DFT results

Q: What does DFT (r2SCAN) give for tetragonal Cu₄Ni₂Y (I4/mmm) (on the lattice of YNi2Zn4)?
A: The density of states within about 0.2 eV of the Fermi energy is 0.502 states/eV per atom.

Q: What does hybrid DFT (HSE06) give for orthorhombic ordered Ta₀.₂₅Nb₀.₇₅Mo (Pmmm)?
A: The density of states within about 0.2 eV of the Fermi energy is 0.535 states/eV per atom, the shear modulus (VRH average) is 75.48 GPa, the VRH Young's modulus is 204.8 GPa, the Poisson's ratio from the Hill-averaged bulk and shear moduli is 0.357, the aggregate compressional wave velocity V_P is 5.650 km s⁻¹ and the transverse acoustic velocity v_T in polycrystalline form is 2.665 km s⁻¹.

Task: estimate the r2SCAN+D3(BJ) result for WTiS2Se2 (P-6m2).
Answer: density of states within about 0.2 eV of the Fermi energy 0.155 states/eV per atom

Q: What does optB88-vdW give for Ni3In2Se2 (R-3m) (-1.5% biaxial strain in the (11-20) plane)?
A: The density of states within about 0.2 eV of the Fermi energy is 0.538 states/eV per atom.

Task: estimate the DFT (r2SCAN) result for trigonal AsLaZn (P3m1).
Answer: density of states within about 0.2 eV of the Fermi energy 0.061 states/eV per atom

Q: What does DFT (PBEsol) give for hexagonal molybdenum mononitride (P-62m)?
A: The density of states within about 0.2 eV of the Fermi energy is 0.814 states/eV per atom, the Drude plasma energy ħω_p averaged over directions is 4.328 eV, the in-plane Drude plasma frequency is 4.324 eV, the Drude ħω_p (c-axis component) is 4.334 eV, the directionally averaged resistivity–mean free path product is 9.130 10⁻¹⁶ Ω m² and the (ρλ)_ab is 9.927 10⁻¹⁶ Ω m².

Q: What does rev-vdW-DF2 give for IrPdCuGa (F-43m) (-2% biaxial strain in the (001) plane)?
A: The density of states within about 0.2 eV of the Fermi energy is 0.338 states/eV per atom, the ⟨v_F⟩ is 5.926 10⁵ m/s, the strain energy is 5.068 meV/atom and the average in-plane stress (tensile positive) is -2.531 GPa.

Q: What does r2SCAN-L give for tetragonal ordered Ta₁.₅Nb₀.₅W (P4/mmm)?
A: The density of states within about 0.2 eV of the Fermi energy is 1.003 states/eV per atom.

Task: estimate the hybrid DFT (HSE06) result for tetragonal AlAu₂Mg (P4/mmm).
Answer: density of states within about 0.2 eV of the Fermi energy 0.225 states/eV per atom and ⟨v_F⟩ 13.38 10⁵ m/s

Q: What does rVV10 give for 1T-silicon ditelluride (+2% uniaxial strain along [11-20])?
A: The density of states within about 0.2 eV of the Fermi energy is 0.525 states/eV per atom, the ⟨v_F⟩ is 4.797 10⁵ m/s, the strain energy is 1.351 meV/atom and the σ (uniaxial, tension positive) is 0.698 GPa.

Q: What does mBEEF give for rhombohedral MgOSc₂ (R3m)?
A: The density of states within about 0.2 eV of the Fermi energy is 0.683 states/eV per atom and the ⟨v_F⟩ is 2.965 10⁵ m/s.

Q: What does DFT (PBEsol) give for FeB-type hafnium monoboride (Pnma)?
A: The density of states within about 0.2 eV of the Fermi energy is 0.461 states/eV per atom, the shear modulus (VRH average) is 172.2 GPa, the VRH Young's modulus is 404.7 GPa, the Poisson's ratio from the Hill-averaged bulk and shear moduli is 0.175, the aggregate compressional wave velocity V_P is 5.947 km s⁻¹ and the transverse acoustic velocity v_T in polycrystalline form is 3.731 km s⁻¹.

Task: estimate the hybrid DFT (HSE06) result for gold (+1% uniaxial strain along [110]).
Answer: density of states within about 0.2 eV of the Fermi energy 0.236 states/eV per atom and ⟨v_F⟩ 16.26 10⁵ m/s

Task: estimate the DFT (PBEsol) result for rhombohedral Al₂Ga₂NSb₃ (R3m).
Answer: density of states within about 0.2 eV of the Fermi energy 0.192 states/eV per atom

Experimentally, unstrained Ni (Fm-3m) has an ordered moment of 0.62 μB (for Ni, neutron scattering).
Task: estimate the HSE12 result for hcp nickel (+3% shear strain between [1-100] and [11-20]).
Answer: density of states within about 0.2 eV of the Fermi energy 0.274 states/eV per atom, degree of spin polarisation around E_F -19.70 %, highest spin magnetic moment among all atomic sites 1.008 Bohr magnetons, strain energy 1.369 meV/atom and tangential stress 0.771 GPa

Q: What does optPBE-vdW give for tetragonal CoGeMg (P4/nmm) (+1.5% biaxial strain in the (001) plane)?
A: The density of states within about 0.2 eV of the Fermi energy is 0.750 states/eV per atom, the strain energy is 3.359 meV/atom and the average in-plane stress (tensile positive) is 2.139 GPa.

Q: What does DFT (r2SCAN) give for hexagonal AsC₂Hf₄Sn (P-6m2)?
A: The density of states within about 0.2 eV of the Fermi energy is 0.243 states/eV per atom.

Task: estimate the DFT (r2SCAN) result for CrB-type niobium monoboride (Cmcm) (+3% shear strain between [001] and [010]).
Answer: density of states within about 0.2 eV of the Fermi energy 0.227 states/eV per atom, ⟨v_F⟩ 6.160 10⁵ m/s, strain energy 6.446 meV/atom and tangential stress 5.986 GPa

Q: What does MS-PBEl give for tetragonal Al₅NiPd₄ (P4/mmm)?
A: The density of states within about 0.2 eV of the Fermi energy is 0.327 states/eV per atom.

Task: estimate the DFT (r2SCAN) result for VAl (P21/m).
Answer: density of states within about 0.2 eV of the Fermi energy 0.601 states/eV per atom, ⟨v_F⟩ 3.036 10⁵ m/s, shear modulus (VRH average) 83.67 GPa, VRH Young's modulus 212.3 GPa, Poisson's ratio from the Hill-averaged bulk and shear moduli 0.269 and aggregate compressional wave velocity V_P 7.582 km s⁻¹

Task: estimate the vdW-DF2 result for tetragonal AlBaCu₂S₄ (I-42m).
Answer: density of states within about 0.2 eV of the Fermi energy 0.535 states/eV per atom

Task: estimate the hybrid DFT (HSE06) result for SrCaCu2 (Amm2).
Answer: density of states within about 0.2 eV of the Fermi energy 0.444 states/eV per atom and ⟨v_F⟩ 5.906 10⁵ m/s

Task: estimate the hybrid DFT (HSE06) result for hexagonal Cu₃Sn (P6₃/mmc) (+1.5% biaxial strain in the (11-20) plane) (remark: doubtful).
Answer: density of states within about 0.2 eV of the Fermi energy 0.192 states/eV per atom

Task: estimate the r2SCAN+D3(BJ) result for monoclinic S₅TeV₂W (Cm) (on the lattice of WMo2S5Te).
Answer: density of states within about 0.2 eV of the Fermi energy 0.326 states/eV per atom, degree of spin polarisation around E_F -31.26 % and highest spin magnetic moment among all atomic sites 0.878 Bohr magnetons

Task: estimate the optB88-vdW result for trigonal Al₃Pt (P-3m1) (on the lattice of CuAl3).
Answer: density of states within about 0.2 eV of the Fermi energy 0.375 states/eV per atom and ⟨v_F⟩ 7.899 10⁵ m/s

Task: estimate the WC result for Y2AsO2 (I4/mmm).
Answer: density of states within about 0.2 eV of the Fermi energy 0.159 states/eV per atom

Q: What does r2SCAN+D3(BJ) give for tetragonal Mo₂V₃ (I4/mmm)?
A: The density of states within about 0.2 eV of the Fermi energy is 0.957 states/eV per atom.

Q: What does r2SCAN+SOC give for orthorhombic Mo₃TaW₂ (Cmm2) (on the lattice of Ti2TaMo3)?
A: The density of states within about 0.2 eV of the Fermi energy is 0.455 states/eV per atom.

Q: What does DFT (PBEsol) give for hexagonal CHfSbTa (P-6m2)?
A: The density of states within about 0.2 eV of the Fermi energy is 0.357 states/eV per atom, the shear modulus (VRH average) is 87.74 GPa, the VRH Young's modulus is 225.3 GPa, the elastic constant C11 is 251.6 GPa, the elastic constant C12 is 117.9 GPa and the elastic constant C13 is 134.4 GPa.

Task: estimate the DFT (r2SCAN) result for ScIrSi (P-62m).
Answer: density of states within about 0.2 eV of the Fermi energy 0.294 states/eV per atom

Task: estimate the r2SCAN+SOC result for orthorhombic C₃SiV₂Zr₂ (Imm2).
Answer: density of states within about 0.2 eV of the Fermi energy 0.433 states/eV per atom

Task: estimate the DFT (r2SCAN) result for trigonal As₂NiPt (P-3m1).
Answer: density of states within about 0.2 eV of the Fermi energy 0.528 states/eV per atom and ⟨v_F⟩ 5.895 10⁵ m/s